Simulation summary

crystal  space group  system  experiment  theory  result
Na2PdH2  I4/mmm  -  -  isotropic Eliashberg theory in PBEsol  isotropic Eliashberg T_c 0.0 K
HfOS (hafnium oxysulfide)  R-3m  -  -  r²SCAN  formation enthalpy -2.77 eV per atom
Cs2ZrI6  P63mc  -  -  r2SCAN+rVV10  D_calc 4.78 g/cc; energy relative to competing phases 8 meV atom⁻¹; cohesion energy 3.27 eV per atom
B2 ZnLu  -  -  -  r²SCAN  bulk resistivity at room temperature 19.9 μΩ cm
AgCs3O  P63/mmc  -  -  r2SCAN+rVV10  formation enthalpy -0.70 eV per atom
ZnKP  P63/mmc  -  -  r2SCAN, averaged at 300 K  average effective mass of holes 0.45 m_e
YScO3 (yttrium scandate)  R3c  -  -  r²SCAN  net magnetic moment μ 0.00 μB per atom
Bi2TlNaS4  C2/m  -  -  r2SCAN+rVV10  highest hole effective mass in any crystal direction 0.51 m_e; vertical energy spacing from the valence band edge to the next band below 0.79 eV; minimum interband spacing to the next-higher band over near-edge electron states 1.19 eV; minimum splitting between the top two valence bands near the VBM 0.65 eV; highest conduction- or valence-band effective mass m* in any direction 0.67 m_e
Ti2Ga6SiC  R-3m  -  -  GGA-PBEsol  D_calc 5.90 g/cc; DOS at the Fermi level 0.36 per eV per atom
WO3 (tungsten trioxide)  Cmcm  -  WO3 (P21/c): volume = 13.24 Å³/atom (diffraction)  r2SCAN+D4  volume 12.5 A^3/atom
Li4Na  R-3m  -  -  linear response in PBEsol  EPC constant λ 0.31
rhombohedral Bi2Se3  R-3m  -  density = 7.27 g/cm³ (solid at its melting point), cohesive energy = 2.62 eV per atom (heats of formation)  r2SCAN+rVV10  D_calc 7.48 g/cc; energy relative to competing phases -72 meV atom⁻¹; cohesion energy 3.08 eV per atom
Bi4Ba4I3  I4/mmm  -  -  optB86b-vdW  net magnetic moment μ 0.00 μB per atom
Cd2MgTeO6  P21/c  -  -  r2SCAN+rVV10  computed energy band gap 2.36 eV
Cu2LiRbI4  I222  -  -  DD-r2SCANH with spin-orbit coupling  offset of the lowest direct gap above the band gap computed with DD-r²SCANH 0.43 eV
ZrNaS2  R-3m  -  -  r²SCAN  photon-energy span of the optically clear window above the lowest-lying plasmon mode 0.79 eV; width of the spectral range with hyperbolic behavior 1.18 eV; chroma in the L*a*b* color space 25; lightness index L* 42; CIELAB a* 1; b* -25
CsNa2  Imma  -  -  r²SCAN  volume 61.5 A^3/atom
AgYO2  P63/mmc  -  -  HSE06  formation enthalpy -2.37 eV per atom
CrAgGeS4  Pm  -  -  r²SCAN  electron effective mass m* 0.74 m_e
CaPd2As2  I4/mmm  -  -  r²SCAN  r2SCAN square-wire resistivity ρ (w = 8 nm, T = 300 K) 26.7 μΩ cm
BiNa2K  Fm-3m  -  -  r2SCAN+rVV10  formation enthalpy -0.53 eV per atom
SnIn4  R-3m  wavelength: 633, thickness: 10  -  r2SCAN, for the best-conducting or the mean polarisation  lowest plasmon energy (best-conducting or mean polarization) 11.73 eV
Cu2TiP  Cmcm  -  -  r²SCAN  bulk resistivity at room temperature 30.5 μΩ cm
NaSH (sodium hydrosulfide)  P63mc  -  NaSH (R-3m): density = 1.79 g/cm³ (298 K)  r2SCAN+rVV10  D_calc 1.43 g/cc; energy relative to competing phases 101 meV atom⁻¹; cohesion energy 2.90 eV per atom